Calculated properties

According to DFT-r2SCAN, rhombohedral Ge4PbSi3 (R3m) (-1.5% biaxial strain in the (0001) plane) has a strain normal to the (0001) plane of 0.908 %.
According to DFT-HSE06, NiSn (P63/mmc) has a lowest optical phonon at the zone centre (negative if imaginary) of 134.3 cm⁻¹.
According to DFT-r2SCAN, tetragonal Ag2AlBaMg (I-4m2) has a volume of 25.1 Å³/atom.
At the DFT-PBEsol level, LuMoO4I (C2/m) (remark: doubtful) shows a hole mass (harmonic mean over directions) of 0.733 m_e.
According to DFT-HSE06, Al2Cu2S2TeSe (Cm) (on the lattice of Sc2Cu2S2TeSe) (remark: doubtful: a control may not isolate what it is meant to, or may not be quite as described; without LO-TO splitting) has a highest zone-center phonon of 396 cm-1.
At the DFT-PBEsol level, monoclinic BaCuSe3Y (P21/m) shows a volume of 26.0 Å³/atom.
At the SOGGA level, TiAl3-type InPd3 (I4/mmm) shows a density of states within about 0.2 eV of the Fermi level of 0.446 states/eV per atom and a mean Fermi velocity of 5.913 10⁵ m/s.
At the r2SCAN+SOC level, rhombohedral BaBiBrMg (R-3m) shows a calculated smallest direct gap of 1.042 eV.
At the DFT-HSE06 level, TiTe2 (I4/mmm) shows a density of states within about 0.2 eV of the Fermi level of 0.340 states/eV per atom, a spin polarisation near the Fermi level of 67.19 % and a largest spin moment on one atom of 1.506 μB.
According to BLYP, trigonal CrNiSe2 (P-31m) (remark: not the ground state; doubtful: it includes the strain energy of another functional's geometry) has a formation energy of -0.16 eV/atom.
At the DFT-PBEsol level, tetragonal AuH3Rb (I4/mmm) shows a bulk modulus of 18 GPa.
At the mBEEF level, monoclinic ordered Cs0.75Rb1.25S (Pm) shows a formation energy of -1.17 eV/atom.
At the vdW-DF-C09 level, rhombohedral ordered Hg0.4Zn0.6S0.2Se0.8 (R3m) shows a volume of 24.2 Å³/atom.
At the PET-OMAD-S (machine-learned potential) level, rhombohedral COTi2 (R3m) shows a lowest optical phonon at the zone centre (negative if imaginary) of 253.6 cm⁻¹.
At the DFT-HSE06 level, hexagonal AcCsO2 (P63/mmc) shows a calculated smallest direct gap of 4.177 eV.
According to HSE06+BSE, ScInAl2O6 (P-3m1) (at 4 GPa) has a refractive index at 589 nm with excitons of 1.987.
According to r2SCAN+D3(BJ)-ATM, YScGa2N4 (P4mm) has a formation energy of -1.09 eV/atom.
At the PET-OMat-S (machine-learned potential) level, hexagonal B2Ir3Y (P6/mmm) shows a volume of 13.6 Å³/atom. When B2Ir3Y (C2/m) is measured, the volume is 13.18 Å³/atom (diffraction).
At the r2SCAN+D3(BJ)-ATM level, tetragonal CaRuSe6Sr2 (I4/m) shows a formation energy of -1.30 eV/atom.
At the DFT-PBEsol level, orthorhombic ordered YRh2Al1.5Ga0.5 (Amm2) shows a longitudinal speed of sound in a polycrystal of 5.149 km/s, a transverse speed of sound in a polycrystal of 2.530 km/s and an elastic Debye temperature of 326.1 K.
According to DFT-PBEsol, orthorhombic Al2NiRh (Cmmm) has a lattice constant a of 5.877 Å, a lattice constant b of 5.903 Å, a lattice constant c of 2.898 Å, a density of 7.122 g/cm³ and a mean distance to the nearest neighbour of 2.537 Å.
At the rev-vdW-DF2 level, cubic Co4ScZn (F-43m) shows a magnetic moment of 0.69 μB/atom.
At the DFT-PBEsol level, tetragonal AuCoSn4 (P4/mmm) shows a formation energy of -0.13 eV/atom.
At the DFT-HSE06 level, CuBiOTe (P4/nmm) shows a calculated smallest direct gap of 0.776 eV.
At the DFT-PBEsol level, tetragonal HfV5W2 (I4/mmm) shows a volume of 14.5 Å³/atom.
At the rVV10+U level, rhombohedral EuSeSnTe (R-3m) shows a largest spin moment on one atom of 6.712 μB.
According to r2SCAN-L, Ru2Co3Ag (P4/mmm) has a calculated band gap of 0.00 eV.
At the DFT-HSE06 level, 4H-germanium (P63/mmc) (-1.6% uniaxial strain along [11-20]) shows a mean transverse strain of 0.277 %.
According to BEEF-vdW, tetragonal AuIr4PdZn6 (I4/mmm) (remark: doubtful: it includes the strain energy of another functional's geometry) has a formation energy of -0.21 eV/atom.
At the DFT-HSE06 level, trigonal HgMg4Te6Zn (P3m1) shows a density of 4.697 g/cm³, a mean distance to the nearest neighbour of 2.769 Å, a lattice constant a of 4.544 Å and a mean distance from the Mg site to its 4 nearest neighbours of 2.791 Å.
According to DFT-PBEsol, Ga2Al2B3Sb7 (I-4m2) (remark: without LO-TO splitting) has a highest zone-center phonon of 513 cm-1.
At the DFT-PBEsol level, rhombohedral GaNi2Y (R-3m) (remark: without LO-TO splitting) shows a highest zone-center phonon of 265 cm-1.